Formula; Symmetry; System; Method; Calculated smallest direct gap [eV]; measured
AgCN; R3m; -; QSGW; 7.518; -
MgPb2S3; Immm, No. 71; -; B1WC; 1.969; -
CsNaSe; P4/nmm, No. 129; -; B1WC; 3.124; -
CdZnS2; I-42d; -; HSE12s; 2.721; -
zinc selenogallate; P-42m, No. 111; -; HSE06; 2.180; ZnGa2Se4 (defective stannite, I-42m): band gap 2.44 eV (single crystal, 0 K, temperature-dependent optical absorption)
2H-copper aluminum dioxide; P63/mmc, No. 194; +2% biaxial strain in the (11-20) plane; HSE06; 3.929; -
Li2Se3Si; Cc, No. 9; -; r²SCAN; 3.067; -
Ba4BrClP2; P2/m, No. 10; -; LDA; 1.088; -
Cl6GaIn2Rb; R3, No. 146; on the lattice of RbScIn2Cl6; HSE06; 4.095; -
iron tetraphosphide; C2221, No. 20; -; LDA+U; 1.387; FeP4 (monoclinic, P21/c): band gap 0.32 eV (300 K, thermal gap, twice the resistivity activation energy, resistivity vs temperature)
AlInLa2O6; R-3, No. 148; -; LDA+U; 4.288; -
Cu2O2Sr; I41/amd, No. 141; -; DSH; 4.200; band gap 3.2 eV (p-type)